Simulation summary

## ordered Cu3In0.5Ga0.5 (space group P-6m2)
r²SCAN-L results
DOS near EF (about ±0.4 eV): 0.313 states/eV per atom

## Sc2PdAg (space group Fm-3m)
AM05 results
DOS near EF (about ±0.2 eV): 0.787 states/eV per atom
mean Fermi speed: 4.843 10⁵ m/s

## Ge6AsNO8F6 (space group R3)
rev-vdW-DF2 results
average electron effective mass: 2.44 m_e

## Nb5Mo (space group P4/mmm), (1 1 0) slab, 6.9 Å thick
r²SCAN+SOC results
calculated VBM–CBM gap: 0.00 eV

## Sr3Nb4O12 (space group Im-3), Sr_Nb^{×}, cell size N_atoms = 38
r2SCAN meta-GGA results
DOS near EF (about ±0.4 eV): 0.084 states/eV per atom

## ordered Cd0.5Hg0.5S (space group Pmc2_1), (0 1 0) slab, 14.3 Å thick
r²SCAN+rVV10 results
ionisation energy: 6.07 eV

## 9R-BaRuO3 (space group R-3m)
vdW-DF2 results
DOS near EF (about ±0.4 eV): 0.616 states/eV per atom

## Pb2Sn2SeTe3 (space group R-3m), (10-10) surface, 5.1 Å film
GGA-PBEsol results
average distance from each atom to its closest neighbor: 2.896 Å
film thickness t from the outermost nuclear positions: 4.835 Å
smallest interatomic separation: 2.658 Å

## Ni4ZnAl3 (space group P4/mmm), Cd_Al (site 1 of 2), 1 in every 12 substituted
vdW-DF3-opt2 results
DOS near EF (about ±0.4 eV): 0.485 states/eV per atom

## C15 NbCr2, Re_Cr, 1 in every 16 substituted
HSE06 hybrid DFT results
DOS near EF (about ±0.4 eV): 0.709 states/eV per atom

## scheelite-type LuVO4, Pt_V, 1 in every 4 substituted
HSE06 hybrid DFT results
calculated occupied-unoccupied gap: 1.348 eV
cell spin magnetic moment: 1 μB
highest spin moment of any atom: 0.381 μB

## ordered Mg0.75Cd0.125Zn0.125O (space group C2/m)
MACE-MPA-0 (machine-learned potential) results
formation energy: -2.42 eV per atom

## MnSnSb2O8 (space group Cmmm), V_Sb^{×}, 24-atom host supercell, chemical potentials taken from the elemental phases
WC results
remark: not the ground state; doubtful: it includes the strain energy of another functional's geometry
formation enthalpy: 4.01 eV

## Li2SrAg2P2 (space group R-3m), Si_P, 1 in every 8 substituted
HSE06 hybrid DFT results
DOS near EF (about ±0.4 eV): 0.107 states/eV per atom

## CaMg2Pt (space group Pnma), neutral Ca-on-Pt antisite, 32-atom cell, from the pure elements
HSE06 hybrid DFT results
remark: doubtful: it includes the strain energy of another functional's geometry
formation enthalpy: 4.65 eV

## ScCrS3 (space group R-3), Ca_Sc, 1 in every 6 substituted
DD-r²SCANH results
calculated largest gap near EF: 1.395 eV
calculated occupied-unoccupied gap: 0.032 eV
cell spin magnetic moment: 17 μB
highest spin moment of any atom: 2.928 μB

## LaInF6 (space group Fm-3m), O_F, 1 in every 24 substituted
r²SCAN+rVV10 results
substitution energy E_sub: 4.42 eV

## Co5Ge3 (space group P63/mcm), (10-11) surface, 5.6 Å film
HSE06 hybrid DFT results
WF: 4.25 eV

## MgZr3Ti2 (space group P4/mmm)
r2SCAN meta-GGA results
cell volume per atom: 21.3 Å^3/atom

## LiAlSi2O6 (space group C222), V_O^{×} (3-fold site), cell size N_atoms = 40
DFT-LDA results
calculated largest gap near EF: 4.285 eV
calculated occupied-unoccupied gap: 4.285 eV

## GaSb (space group R-3m)
GGA-PBEsol results
DOS near EF (about ±0.4 eV): 0.087 states/eV per atom

## ScTiNi4Al2 (space group Amm2)
r2SCAN meta-GGA results
cell volume per atom: 13.7 Å^3/atom

## Ti2PdAl8 (space group P4/mmm), Ti_Pd^{×}, cell size N_atoms = 44
HISS results
DOS near EF (about ±0.4 eV): 0.356 states/eV per atom

## ordered Cs0.25Rb0.25K0.5NaSe (space group I4mm)
r2SCAN meta-GGA results
average electron effective mass: 0.27 m_e

## Pb8S7Se (space group Cmmm), I substituting for S (site 2 of 3), 1 in 14
LAK results
calculated largest gap near EF: 0.986 eV
calculated occupied-unoccupied gap: 0.000 eV

## Bi5SbTe9 (space group Cm)
r²SCAN+D4 results
average electron effective mass: 0.12 m_e

## Nb2Mo16C9 (space group C2), intermediate pair configuration
GGA-PBEsol results
DOS near EF (about ±0.4 eV): 0.596 states/eV per atom
binding energy Eb of the defect pair (negative for attraction): -0.025 eV

## scotlandite (PbSO3)
r2SCAN meta-GGA results
cell volume per atom: 14.7 Å^3/atom
experiment: volume = 14.77 Å³/atom (diffraction)

## AgZnGa (space group P3m1), (11-20) slab, 4.4 Å thick
GGA-PBEsol results
calculated VBM–CBM gap: 0.00 eV

## Ag2GeS2Se (space group Cmc2_1), (1 1 0) slab, 6.0 Å thick
r2SCAN meta-GGA results
ionisation energy: 5.99 eV

## NiV2O6 (space group C2/c), (0 0 1) slab, 5.3 Å thick
HSE06 hybrid DFT results
γ_surf: 0.60 J m⁻²

## TiV5 (space group C2/m), (1 1 0) slab, 7.3 Å thick
r2SCAN meta-GGA results
DOS near EF (about ±0.2 eV): 1.143 states/eV per atom